DFT results

DFT-PBE gives Fe2CoPd [P4/mmm] a formation energy of -0.1 eV/atom.
DFT-PBEsol gives cotunnite-type barium hydride (010) (film 10.3 angstroms in thickness) an ionization energy of 3.6 eV.
DFT-PBE predicts that LiMg2Ag (110) [Fm-3m] (film 11.8 angstroms in thickness) has a density of states within about 0.2 eV of the Fermi level of 0.482 states/eV per atom.
optB88-vdW gives the point defect Hg_Na (site 3 of 3) in Na3BiO4 [P2/c] (sublattice concentration 1/12) (remark: doubtful: it includes the strain energy of another functional's geometry) a substitution energy of 2.8 eV.
When Si (Fd-3m) is measured, the volume is 20.02 Å³/atom (diffraction). DFT-PBEsol predicts that silicon-I has a volume of 20 Å³/atom.
Measurements on Sn (I41/amd) find a work function of 4.43 eV (contact potential difference). DFT-PBEsol predicts that beta-tin (001) [I41/amd] (film 11.3 angstroms in thickness) has a work function of 4.1 eV.
DFT-PBEsol gives NaLaSn2O6 [I-42m] a mean electron effective mass of 0.31 m_e.
DFT-PBE gives the (111) surface of delta-TiH2 [Fm-3m] (17.9 Å film) a work function of 4.1 eV.